First-principles data

gray tin (Sn) (at 1.5 GPa) was studied in DFT-PBEsol, where its volume per atom equals 33.8 Å3/atom. As measured, Sn (Fd-3m) at ambient pressure has a volume of 34.19 Å³/atom (diffraction).
Within DFT-PBEsol, GaAl2P3 in Imm2 is found to have a volume per atom of 20.4 Å3/atom.
SrAg2Sn2 in I4/mmm was studied in DFT (LDA), where its volume per atom equals 23.9 Å3/atom. In experiments on it, the volume is 25.58 Å³/atom (diffraction).
α-quartz BeF₂ was studied in PET-OMAD-S (machine-learned potential), where its volume per atom equals 11.4 Å3/atom. In experiments on it, the volume is 11.21 Å³/atom (100 K, diffraction).